Simulation summary

With r²SCAN, we obtain for τ-MnAl a largest atomic moment of 3.19 μB, a magnetisation of 0.00 T, a size of the spin polarisation at Fermi level of 0.00 % and a lead of parallel spins over the best other order of -53 meV per magnetic atom. In experiments on MnAl (phase not stated), the saturation magnetisation is 0.704 T. In experiments on MnAl (τ, P4/mmm), the ordered moment is 1.94 μB (for Mn).
With r2SCAN+rVV10, we obtain for TbAlGe2O7 (P21/c) a bulk modulus of 153 GPa.
Calculations on a neutral O-site vacancy in RbLaO2 (R-3m) with r²SCAN yield a change of the net moment by a vacancy of 0.00 μB.
Calculations on MgRu2O6 (P42/mnm) with r²SCAN yield a density of 5.60 g/cm³, an energy above competing phases of -67 meV/atom and a cohesive energy of 5.01 eV/atom.
With RPBE, we obtain for FeCo4Ga(01-12) (P3m1) (slab: large) an adsorption energy of O by RPBE of -0.169 eV.
With r²SCAN, we obtain for interstitial H in YTaPt6 (P4/mmm) (remark: in a cell of 16 atoms) a binding energy of one added H atom of -0.99 eV and a volume that one added H atom takes up of 4.4 Å³.
Calculations on Pt5TlAs (P4/mmm) with r²SCAN yield a magnetic moment of 0.00 μB per atom.
With HSE, we obtain for HgSnSe (P21/m) a theoretical band gap of 0.00 eV.
With r2SCAN+rVV10, we obtain for ThReB4(221) (Cmmm) a surface energy of 2.64 J/m².
With the study of a defect (r2SCAN+rVV10, against HSE06's band edges, with one trapped carrier's self-interaction removed), we obtain for Ge incorporated on the Te sublattice in Cd7ZnTe8 (F-43m) a defect's formation energy in mid-gap, under the growth that favours it of 1.88 eV and a defect's formation energy in mid-gap on its cheapest site, under the growth that favours it of 1.88 eV.
With r2SCAN+rVV10, we obtain for SmInS3 (Pnma) a bulk modulus of 89 GPa.
With HSE06+D3, we obtain for CdAlAsSe (Pca21) a theoretical least direct gap of 2.26 eV, a theoretical band gap with spin-orbit coupling of 2.16 eV, a density of 4.97 g/cm³ and an energy above competing phases of 1 meV/atom.
Calculations on PtCr2O8 (P-3) with HSE yield a theoretical band gap of 2.57 eV.
With r2SCAN+rVV10, we obtain for defect chalcopyrite HgGa2S4(100) (remark: about 0.6 eV less on a face of like energy) a semilocal electron affinity of 5.05 eV and a semilocal ionisation energy of 7.12 eV.
Calculations on the (110) surface of ZrTiN2 (P4/mmm) with r²SCAN yield an adsorption energy of whole NH3 in r2SCAN of -0.85 eV.
With G₀W₀@r2SCAN, we obtain for Ac3AlS6 (Cmc21) a theoretical band gap by G0W0 of 3.89 eV.
Calculations on SmMgPd (P-62m) with r²SCAN yield a density of 6.96 g/cm³, an energy above competing phases of -17 meV/atom and a states at Fermi level of 0.76 per eV per atom.
Calculations on interstitial Al in cubic CdS (F-43m) with r²SCAN yield a voltage for one added Al atom of -1.02 V.
Calculations on Nd3Ni2Ga3 (Cmcm) with r²SCAN yield a shear modulus of 21 GPa and a Young's modulus of 58 GPa.
Calculations on CaMgFe2Ti2(PO4)6(10-14) (R3) with r2SCAN+U (remark: may be polar) yield a surface energy of 1.43 J/m².
Calculations on CuCrZrS4 (Imma) with r²SCAN yield a formation energy of -1.24 eV per atom.
With r²SCAN, we obtain for La6BO6N3 (Cmcm) a formation energy of -2.91 eV per atom.
With r2SCAN+rVV10, we obtain for YCu2Ga3 (P6/mmm) a bulk modulus of 109 GPa.
With r²SCAN, we obtain for LaScSi(001) (I4/mmm) a work function of 2.19 eV.
With r²SCAN, we obtain for RaGe7N10 (Pc) a volume of 13.9 Å³ per atom.
Calculations on Sr2AuBi (Fm-3m) with r2SCAN+rVV10 yield a density of 7.78 g/cm³, an energy above competing phases of 37 meV/atom and a cohesive energy of 3.51 eV/atom.
Calculations on interstitial N in ThSi2-type YSi2 (I41/amd) with r²SCAN yield a binding energy of one added N atom of 0.44 eV, a volume that one added N atom takes up of 3.5 Å³ and a change of the cell's net moment with one N atom added of 0.00 μB.
With HSE, we obtain for half-Heusler LiZnP a theoretical least direct gap of 2.51 eV, a density of 3.65 g/cm³ and an energy above competing phases of -129 meV/atom.
With r²SCAN, we obtain for Ba5InIr4O18 (P1) (remark: the magnetic order is undecided) a largest atomic moment of 0.97 μB, a magnetisation of 0.03 T and a lead of parallel spins over the best other order of -65 meV per magnetic atom.
Calculations on InGaS3(10-10) (P61) with band alignment (HSE06, as a correction to r2SCAN+rVV10) (remark: about 0.3 eV less on a face of like energy) yield a limiting barrier from CdTe by HSE06 of 0.66 eV and a barrier for electrons from CdTe by HSE06 at the most stable face of 0.66 eV.
Calculations on clinoenstatite-type MgGeO3 with r²SCAN yield a volume of 10.9 Å³ per atom. In the lab, it shows a volume of 10.88 Å³/atom (293 K, diffraction).
Calculations on NaCaAsO4 (Cmcm) with HSE yield a theoretical band gap of 5.50 eV.